Si on the Al site (site 5 of 7) in monoclinic GaAl7P7As (Cm, no. 8) (14.3% Si-doped) was studied in r2SCAN+D3(BJ) (remark: doubtful), where its computed maximum gap around the Fermi energy equals 1.094 eV.
MgNiP2O7 (C2) was studied in GGA-PBEsol (remark: doubtful), where its computed maximum gap around the Fermi energy equals 2.045 eV.
monoclinic SnGe3O8 (P2/m, no. 10) was studied in DFT-LDA, where its computed maximum gap around the Fermi energy equals 1.373 eV and its computed occupied-unoccupied gap equals 1.373 eV.
A neutral Mn vacancy (site 1 of 2) in orthorhombic Cs2Mn3Se4 (Ibam, no. 72) (36-atom simulation cell) was studied in TM (remark: not the ground state; doubtful), where its computed maximum gap around the Fermi energy equals 0.629 eV and its computed occupied-unoccupied gap equals 0.000 eV.
When undoped Gd2Ti2O7 (cubic pyrochlore, Fd-3m) is measured, the band gap is 3.5 eV. P on the O site (next to 4 Gd) in gadolinium titanate pyrochlore (sublattice concentration 1/28) was studied in HISS (remark: doubtful: the cell isn't fully relaxed), where its computed maximum gap around the Fermi energy equals 2.087 eV, its computed occupied-unoccupied gap equals 2.087 eV, its total spin magnetic moment of the cell equals 57 μB and its largest atomic spin magnetic moment equals 6.938 μB.
When undoped Sb2Se3 (Pnma) is measured, the band gap is 1.2 eV (300 K). I on the Se site (3-fold site) in orthorhombic antimony(III) selenide (sublattice concentration 1/24) was studied in r2SCAN+D3(BJ), where its computed maximum gap around the Fermi energy equals 0.791 eV and its computed occupied-unoccupied gap equals 0.000 eV.
Within DSH, P on the O site (site 4 of 8) in monoclinic SrCa3Hf4O12 (Pm, no. 6) (sublattice concentration 1/24) (remark: doubtful) is found to have a computed maximum gap around the Fermi energy of 2.696 eV.
Within HSE, rhombohedral Na3InCl6 (R3, no. 146) is found to have a computed maximum gap around the Fermi energy of 5.128 eV and a computed occupied-unoccupied gap of 5.128 eV.
orthorhombic FeAl2 (Fddd, no. 70) was studied in HSE (remark: doubtful: the cells may be in different spin or electronic states, so their differences needn't come from the stated change), where its computed maximum gap around the Fermi energy equals 0.785 eV.
Neutral antisite Na on the Zn sublattice in rhombohedral NaZnSeH (R-3m, no. 166) (32-atom simulation cell) was studied in GGA-PBEsol, where its computed maximum gap around the Fermi energy equals 2.114 eV and its computed occupied-unoccupied gap equals 0.000 eV.
Cd4S3Te (Pm) was studied in HSE, where its computed maximum gap around the Fermi energy equals 1.242 eV and its computed occupied-unoccupied gap equals 1.242 eV.
A neutral S vacancy in hexagonal Zn3STe2 (P6_3mc, no. 186) (36-atom simulation cell) was studied in HSE, where its computed maximum gap around the Fermi energy equals 1.468 eV and its computed occupied-unoccupied gap equals 1.468 eV.
A neutral Se vacancy (site 2 of 3) in trigonal InGaSeTe (P3m1, no. 156) (36-atom simulation cell) was studied in HSE06+D3(BJ), where its computed maximum gap around the Fermi energy equals 0.907 eV and its computed occupied-unoccupied gap equals 0.907 eV.
Neutral antisite S on the Pt sublattice (site 2 of 2) in monoclinic TiSnPt2S8 (P2/m, no. 10) (24-atom simulation cell) was studied in PBE0, where its computed maximum gap around the Fermi energy equals 0.348 eV and its computed occupied-unoccupied gap equals 0.348 eV.
A neutral Bi vacancy (next to 5 O) in monoclinic AgBi2O3F (P2_1/m, no. 11) (28-atom simulation cell) was studied in HSE, where its computed maximum gap around the Fermi energy equals 2.188 eV and its computed occupied-unoccupied gap equals 0.000 eV.
When undoped AgInTe2 (I-42d) is measured, the band gap is 0.99 eV (300 K, indirect, absorption). Within DD-r2SCANH, Rh substituting for Ag in AgInTe2 (I-42d) (1 in 10) (remark: doubtful) is found to have a computed maximum gap around the Fermi energy of 0.402 eV.
Within DFT-LDA, La on the Zr site in monoclinic Rb2Ag2ZrS2Se2 (C2, no. 5) (sublattice concentration 1/4) is found to have a computed maximum gap around the Fermi energy of 1.445 eV and a computed occupied-unoccupied gap of 0.000 eV.
Experimentally, undoped ZnO (zinc blende, F-43m) has a band gap of 3.27 eV. H substituting for O in ZnO (F-43m) (25% H) was studied in SG4, where its computed maximum gap around the Fermi energy equals 1.960 eV and its computed occupied-unoccupied gap equals 0.000 eV.
Ta on the Ni site in ilmenite-type nickel titanium oxide (sublattice concentration 1/8) was studied in r2SCAN0 (remark: not the ground state), where its computed maximum gap around the Fermi energy equals 3.482 eV, its computed occupied-unoccupied gap equals 0.000 eV, its total spin magnetic moment of the cell equals 11 μB and its largest atomic spin magnetic moment equals 1.757 μB.
rhombohedral MgIn2GeO6 (R3, no. 146) was studied in HSE, where its computed maximum gap around the Fermi energy equals 3.819 eV and its computed occupied-unoccupied gap equals 3.819 eV.
Sb on the Rh site in rhombohedral MgRhF6 (R-3, no. 148) (sublattice concentration 1/4) was studied in HSEsol, where its computed maximum gap around the Fermi energy equals 2.443 eV, its computed occupied-unoccupied gap equals 0.052 eV, its total spin magnetic moment of the cell equals 2 μB and its largest atomic spin magnetic moment equals 0.504 μB.
Within HSE, Ba on the K site in tetragonal K2Sc2As2O (I4/mmm, no. 139) (sublattice concentration 1/10) is found to have a computed maximum gap around the Fermi energy of 0.660 eV and a computed occupied-unoccupied gap of 0.000 eV.
tetragonal Cs2PdI2Cl4 (I4/mmm, no. 139) was studied in DSH, where its computed maximum gap around the Fermi energy equals 1.845 eV and its computed occupied-unoccupied gap equals 1.845 eV.
Pd substituting for Ga in ZnGa2O4 (I41/amd) (1 in 8) was studied in HSE (remark: doubtful), where its computed maximum gap around the Fermi energy equals 1.511 eV.
In experiments on ZnO2 (Pa-3), the band gap is 4.6 eV (nanostructure, optical absorption). Al substituting for Zn in ZnO2 (Pa-3) (1 in 16) was studied in M05, where its computed maximum gap around the Fermi energy equals 3.759 eV, its computed occupied-unoccupied gap equals 0.000 eV, its total spin magnetic moment of the cell equals 1 μB and its largest atomic spin magnetic moment equals 0.060 μB.
Within GGA-PBEsol, Zn on the Al site in rhombohedral LuAlB2O6 (R-3, no. 148) (sublattice concentration 1/4) is found to have a computed maximum gap around the Fermi energy of 5.286 eV and a computed occupied-unoccupied gap of 0.000 eV.
Within GGA-PBEsol, Al on the Mg site in tetragonal MgCdZn2O4 (P-42m, no. 111) (sublattice concentration 1/4) is found to have a computed maximum gap around the Fermi energy of 0.729 eV and a computed occupied-unoccupied gap of 0.000 eV.
Be on the Al site (site 2 of 3) in rhombohedral Ga2Al3PAs4 (R3m, no. 160) (sublattice concentration 1/21) was studied in HSE, where its computed maximum gap around the Fermi energy equals 1.970 eV and its computed occupied-unoccupied gap equals 0.000 eV.
Within HSE, As on the In site in delafossite copper indium oxide (R-3m, no. 166) (sublattice concentration 1/7) is found to have a computed maximum gap around the Fermi energy of 2.402 eV and a computed occupied-unoccupied gap of 2.402 eV.
trigonal Sc3In2Al3N8 (P3m1, no. 156) was studied in r²SCAN, where its computed maximum gap around the Fermi energy equals 1.715 eV and its computed occupied-unoccupied gap equals 1.715 eV.
trigonal Sn2GeS2Se4 (P3m1, no. 156) was studied in HSE06+D3(BJ), where its computed maximum gap around the Fermi energy equals 0.628 eV and its computed occupied-unoccupied gap equals 0.628 eV.
trigonal Ga2AlBP4 (P3m1, no. 156) was studied in DFT-LDA, where its computed maximum gap around the Fermi energy equals 0.660 eV and its computed occupied-unoccupied gap equals 0.660 eV.